{"compound": "GaTeBr", "space_group": "P-3m1, trigonal", "method": "r²SCAN+rVV10", "volume [Å³/atom]": 32.5}
{"compound": "LiScC", "space_group": "Pnma", "method": "HSE06", "volume [Å³/atom]": 11.3}
{"compound": "KNb4O5F", "space_group": "P4/mmm, tetragonal", "method": "PBE", "volume [Å³/atom]": 13.5, "measured": "volume 13.15 Å³/atom (diffraction)"}
{"compound": "LiFeSe2", "space_group": "I-42d", "method": "r2SCAN", "volume [Å³/atom]": 23.1}
{"compound": "Sr3PCl3", "space_group": "Pm-3m, cubic", "method": "r²SCAN+rVV10", "volume [Å³/atom]": 30.7}
{"compound": "TaOs2Be", "space_group": "Fm-3m, cubic", "method": "r2SCAN", "volume [Å³/atom]": 13.9}
{"compound": "LuCuSb2", "space_group": "P4/nmm, tetragonal", "method": "r2SCAN", "volume [Å³/atom]": 22.1}
{"compound": "Rb3FeS3", "space_group": "P21/c", "method": "r²SCAN+rVV10", "volume [Å³/atom]": 29.6}
{"compound": "Li4Sn", "space_group": "R-3m", "method": "r2SCAN", "volume [Å³/atom]": 18.0}
{"compound": "LuBi(BO3)2", "space_group": "P21, monoclinic", "method": "r2SCAN", "volume [Å³/atom]": 11.6}
{"compound": "Sr3Mn2Sb2Te2", "space_group": "P-3m1, trigonal", "method": "r2SCAN", "volume [Å³/atom]": 32.6}
{"compound": "LiMgSbO4", "space_group": "C2/m, monoclinic", "method": "r2SCAN", "volume [Å³/atom]": 10.4}
{"compound": "YTiB4", "space_group": "P6/mmm", "method": "r2SCAN", "volume [Å³/atom]": 10.2}
{"compound": "PrPt2O4", "space_group": "I41/a, tetragonal", "method": "PBE", "volume [Å³/atom]": 13.3}
{"compound": "NaScW2O8", "space_group": "P2, monoclinic", "method": "r2SCAN", "volume [Å³/atom]": 11.9}
{"compound": "AgAuBr4", "space_group": "P2/c, monoclinic", "method": "rev-vdW-DF2", "volume [Å³/atom]": 29.1}